{"formula": "L12 PtNi3", "xc": "r²SCAN", "volume per atom [Å^3/atom]": 11.9}
{"formula": "Pt2AgAu", "sg": "P2/m", "xc": "rev-vdW-DF2", "volume per atom [Å^3/atom]": 16.2}
{"formula": "InCl3", "sg": "C2/m", "xc": "r2SCAN+D4", "volume per atom [Å^3/atom]": 26.9}
{"formula": "Hf2Pt2S2Te5Se", "sg": "Cm", "xc": "BEEF-vdW", "volume per atom [Å^3/atom]": 26.9}
{"formula": "TiWSi2C4", "sg": "P3m1", "xc": "HSE06", "volume per atom [Å^3/atom]": 11.5}
{"formula": "D022 NbAl3", "case": "-0.5% uniaxial strain along [100]", "xc": "HSE06", "volume per atom [Å^3/atom]": 15.7}
{"formula": "Au2ZnSnS3Te", "sg": "Cm", "xc": "PBEsol", "volume per atom [Å^3/atom]": 23.9}
{"formula": "RhSn2", "sg": "I4/mcm", "experiment": "volume = 19.37 Å³/atom (diffraction)", "xc": "HSE12s", "volume per atom [Å^3/atom]": 19.3}
{"formula": "InGaAlN3", "sg": "P3m1", "xc": "r²SCAN", "volume per atom [Å^3/atom]": 12.4}
{"formula": "PbO2", "sg": "C2/m", "experiment": "PbO2 (P42/mnm): volume = 13.88 Å³/atom (diffraction)", "xc": "r²SCAN", "volume per atom [Å^3/atom]": 14.7}
{"formula": "YPtSb", "sg": "F-43m", "case": "-1.5% uniaxial strain along [111]", "experiment": "unstrained YPtSb (F-43m): volume = 23.05 Å³/atom (diffraction)", "xc": "PBEsol", "volume per atom [Å^3/atom]": 23.0}
{"formula": "Hf2RhAu3", "sg": "P4mm", "case": "+0.5% uniaxial strain along [110]", "xc": "SevenNet-0 (machine-learned potential)", "volume per atom [Å^3/atom]": 18.2}
{"formula": "Zn3CdO2S2", "sg": "C2", "xc": "PBEsol", "volume per atom [Å^3/atom]": 16.1}
{"formula": "baddeleyite-type TaNO", "experiment": "volume = 10.76 Å³/atom (diffraction)", "xc": "SevenNet-0 (machine-learned potential)", "volume per atom [Å^3/atom]": 10.9}
{"formula": "ZrS3", "sg": "P21/m", "case": "-2.4% biaxial strain in the (001) plane", "xc": "PET-OMat-S+D3(BJ) (machine-learned potential)", "volume per atom [Å^3/atom]": 19.5}
{"formula": "YCu3P2", "sg": "P-3m1", "xc": "HSE06", "volume per atom [Å^3/atom]": 15.1}
{"formula": "Mg2Hg2TeSe3", "sg": "Fmm2", "xc": "PBEsol", "volume per atom [Å^3/atom]": 29.0}
{"formula": "ScInS2", "sg": "R3m", "xc": "PBEsol", "volume per atom [Å^3/atom]": 21.5}
{"formula": "CdHg4Zn3Se8", "sg": "R3m", "xc": "PET-OMat-S (machine-learned potential)", "volume per atom [Å^3/atom]": 27.9}
{"formula": "BaMgCu2Si2", "sg": "P-3m1", "xc": "HISS", "volume per atom [Å^3/atom]": 19.7}
{"formula": "BeMg3S4", "sg": "P-43m", "xc": "r²SCAN", "volume per atom [Å^3/atom]": 20.4}
{"formula": "Hg4Zn3Se2Te5", "sg": "R3m", "xc": "HSE06", "volume per atom [Å^3/atom]": 30.9}
{"formula": "In2GaAlP4", "sg": "Pm", "xc": "GFN1-xTB (tight binding)", "volume per atom [Å^3/atom]": 23.9}
{"formula": "IrAsTe", "sg": "Pmn21", "case": "+2% biaxial strain in the (100) plane", "xc": "PBEsol", "volume per atom [Å^3/atom]": 20.8}